Calculated properties

MACE-MPA-0 (machine-learned potential) gives ZrTaGe2 (P4/mmm) an E_f of -0.4 eV per atom.
DFT-LDA gives rhombohedral ordered In0.5Ga0.5O (R-3m) (remark: doubtful: it includes the strain energy of another functional's geometry) an E_f of -1.7 eV per atom.
revTPSS gives TiHfCP (P3m1) an E_f of -0.9 eV per atom.
r2SCAN+D3(BJ) gives hexagonal Sn2CuIn intermetallic (P-6m2) an E_f of 0.2 eV per atom.
DFT (PBEsol) gives trigonal AgCuTi2 intermetallic (P3m1) an E_f of 0.1 eV per atom.
PET-OMAD-S (machine-learned potential) predicts that trigonal Pd2Cd3 intermetallic (P-3m1) has an E_f of -0.3 eV per atom.
revTPSS predicts that tetragonal calcium palladium arsenide (CaPd2As2) (I4/mmm) (remark: doubtful: it includes the strain energy of another functional's geometry) has an E_f of -0.7 eV per atom.
DFT (PBEsol) gives rock salt BeO an E_f of -2.4 eV per atom. Experiment gives BeO (bromellite, P63mc) a formation enthalpy of -598.7 kJ/mol (298 K).
optB88-vdW gives tetragonal IrCuAl2 intermetallic (P4/mmm) an E_f of -0.6 eV per atom.
DFT (PBEsol) gives L12 PtCu3 an E_f of -0.1 eV per atom. Measurements on PtCu3 (Pm-3m) find a formation enthalpy of -43.2 kJ/mol, or -0.112 eV per atom.
DFT (PBEsol) gives rhombohedral CaCP2 (R-3m) an E_f of 0.0 eV per atom.
r2SCAN meta-GGA predicts that trigonal rubidium platinum silicide (Rb2PtSi2) (P-3m1) has an E_f of -0.1 eV per atom.